First-principles data

Formula, Symmetry, Theory, Atomic volume [A^3/atom], lab value
Rb₂ThF₆, "P6̄2m, hexagonal", r²SCAN0, 17.1, volume = 17.29 Å³/atom (diffraction)
KLaFeO3Br, P4/nmm, r²SCAN+U+rVV10, 17.9, -
CrUO6, I-4, r²SCAN+U, 19.2, -
LaMnPO, "P4/nmm, tetragonal", DFT-HSE06, 18.6, -
KNi₂S₂, "I4/mmm, tetragonal", r²SCAN+rVV10, 17.6, volume = 18.44 Å³/atom (diffraction)
Lu₇Ru₂Te₂, "Imm2, orthorhombic", DFT-r2SCAN, 24.8, -
MgSiF₆, "P312, trigonal", DFT-r2SCAN, 10.6, -
Cu₂AlBS₄, "P4̄2m, tetragonal", DFT-HSE06, 16.4, -